Ca2CoSi2O7 [P-421m] by LDA+U => maximum spin magnetic moment on a single atom 2.644 μ_B; vs measured: ordered moment = 3.1 μB (melilite (averaged tetragonal structure), single crystal, for Co, 2 K, single-crystal neutron diffraction)
Ag$_2$BeS$_4$Sn(100) surface [I$\bar{4}$], 8.4 Å thick film by DFT (PBEsol) => specific surface energy 0.8 J/m2